Task: estimate the r2SCAN result for fcc palladium.
Answer: electronic density of states near the Fermi level (within about 0.2 eV) 2.062 states/eV per atom and mean Fermi velocity ⟨vF⟩ 2.893 10⁵ m/s

Q: What does optB88-vdW give for As2Sb2S3Se3 [R3m] (under an applied pressure of 1 GPa)?
A: The hole eff. mass (directional harmonic avg.) is 0.564 m_e.

Q: What does PBE give for hexagonal pentavanadium trisilicide?
A: The atomic volume is 13.2 Å³/atom.
Measurements on V5Si3 (I4/mcm) find a volume of 13.21 Å³/atom (diffraction).

Task: estimate the r²SCAN+rVV10 result for Ta2W3CN4 [P3m1].
Answer: atomic volume 10.4 Å³/atom